Calculated properties

Q: What does r2SCAN give for the (100) La₂Mg₂Zn₂HfWO₁₂ surface (space group P2/c, monoclinic)?
A: The γ_surf is 1.28 J m⁻².

Q: What does r2SCAN give for quadruple perovskite YCu₃V₄O₁₂?
A: The maximum magnetic moment on an individual atom is 0.86 μB, the Js is 0.12 T and the absolute value of the spin polarization at EF is 100 %.

Task: estimate the r2SCAN+rVV10 result for PbSnTe2 (space group P21/m).
Answer: magnetic moment per atom 0.00 μB/atom

Q: What does r2SCAN give for CaYSc₄O₈ (space group P2₁/m, monoclinic)?
A: The magnetic moment per atom is 0.00 μB/atom.

Q: What does PBEsol give for Ni₄Zn₃Ga (space group I4/mmm, tetragonal)?
A: The E_form is -0.32 eV/atom.

Task: estimate the r2SCAN result for the (001) surface of Fe3Ni (space group Cmmm).
Answer: γ_surf 2.45 J m⁻²

Task: estimate the r2SCAN result for interstitial H in Fe3CoRh4 (space group Im-3m).
Answer: H binding energy (one added atom) -0.62 eV, volume change on inserting one H atom 3.0 Å³, change in total magnetization of the cell upon insertion of one H atom -0.61 μB and loss of net moment upon insertion of a single hydrogen atom 0.61 μB

Task: estimate the HSE06 result for Sr₂LaAlO₅ (space group Ima2, orthorhombic).
Answer: E_form -3.13 eV/atom

Q: What does r2SCAN give for Ti₄Al₂Bi (space group I4/mmm, tetragonal)?
A: The E_form is -0.34 eV/atom.

Q: What does vdW-DF-cx give for the (112̄6) Sc₂TaS₆ surface (space group R3̄, rhombohedral)?
A: The γ_surf is 0.45 J m⁻².

Q: What does r2SCAN give for titanium(II) oxide (space group P6̄2m, hexagonal)?
A: The E_form is -2.80 eV/atom.
As measured, TiO (phase not stated) has a formation enthalpy of -518.7 kJ/mol (298 K).

Q: What does r2SCAN give for Nb₅Re₃ (space group Im3̄m, cubic)?
A: The G is 115 GPa and the Young's modulus is 299 GPa.

Q: What does r2SCAN give for the (101) LiGdSi₂N₄ surface (space group Pc, monoclinic)?
A: The γ_surf is 1.90 J m⁻².

Task: estimate the r2SCAN with the RPA's correction result for a neutral Si vacancy in Co3NiSi8 (space group Pm-3m).
Answer: RPA-corrected vacancy formation energy of the most electronegative element 2.07 eV

Task: estimate the r2SCAN result for the (101) KHf₂N₃ surface (space group I4/mmm, tetragonal) (remark: may be polar).
Answer: γ_surf 1.59 J m⁻²

Task: estimate the r2SCAN+rVV10 result for (H₃O)₃Cd₃(HCl)₃I₆ClF₂ (space group Cm, monoclinic).
Answer: energy above the lowest-energy combination of other phases 29 meV/atom

Q: What does r2SCAN give for Co₁₅RuAl₁₅B (space group Pc, monoclinic)?
A: The cell volume per atom is 11.2 A^3/atom.

Task: estimate the r2SCAN result for Ba₂NbVC₂N₂ (space group Pmma, orthorhombic).
Answer: G 40 GPa and Young's modulus 107 GPa

Task: estimate the r2SCAN result for aluminum(III) oxide (space group Pna2₁, orthorhombic).
Answer: ε∞ (r2SCAN) 3.03
As measured, Al2O3 (R-3c) has an electronic permittivity of 3.1 (single crystal, 300 K).

Q: What does PBEsol give for Cs2AuTl2In4 (space group I4/mmm)?
A: The volumetric mass density is 7.52 g cm⁻³, the energy above the lowest-energy combination of other phases is 21 meV/atom and the N(EF) is 0.42 per eV per atom.

Q: What does r2SCAN give for the (110) RhBi₄ surface (space group Im3̄m, cubic) (remark: perhaps lowered by a distortion)?
A: The γ_surf is 0.18 J m⁻².

Q: What does HSE06 give for Ga₄As₃P (space group P4̄3m, cubic)?
A: The calculated Eg is 1.66 eV.
Experimentally, Ga4As3P (alloy, F-43m) has a band gap of 1.72 eV (film, photoluminescence).

Q: What does r2SCAN give for the (011̄2) In₂Ta₄O₁₁ surface (space group R3̄c, rhombohedral)?
A: The γ_surf is 0.81 J m⁻².

Task: estimate the G0W0 from r2SCAN result for CaMg₃O₄ (space group R3̄m, rhombohedral) (start: r²SCAN).
Answer: lowest direct Eg^QP (G0W0 from r2SCAN) 7.42 eV and offset of the smallest direct gap above the band gap in G0W0 starting from r2SCAN 0.00 eV